Measurements on SrIrO3 (Pnma) find a band gap of 0 eV (a metal, no gap). Within r²SCAN, SrIrO$_3$ [R$\bar{3}$c, no. 167] is found to have a calculated band gap of 0.0 eV. Within r²SCAN, Nb$_5$Mo [Cmmm, no. 65] is found to have a resistivity times mean free path along worst axis of 6.57 ×10⁻¹⁶ Ω m².